r²SCAN+rVV10 predicts that ThNTe [No. 129] has a computed band gap of 0.00 eV.
DFT-HSE06 predicts that TaVO5 [No. 62] has a computed band gap of 3.56 eV.
DFT-HSE06 gives reidite (ZrSiO4) [I41/a] a computed band gap of 5.98 eV. In experiments on ZrSiO4 (I41/amd), the band gap is 7.1 eV (estimate from synchrotron-excited luminescence spectra).
HSE06+D3 gives Nb2WO6(SeO3)2 [No. 148] (spin-restricted) a computed band gap of 3.03 eV.
DFT-PBE gives SrCu2 [P6/mmm] a computed band gap of 0.00 eV.
DFT-HSE06 gives AgGeCl3 [No. 146] a computed band gap of 3.48 eV.
DFT-r2SCAN predicts that Ca3Cu2Si2 [P-3m1] has a computed band gap of 0.00 eV.
DFT-HSE06 gives SrPo [Fm-3m] a computed band gap of 2.21 eV.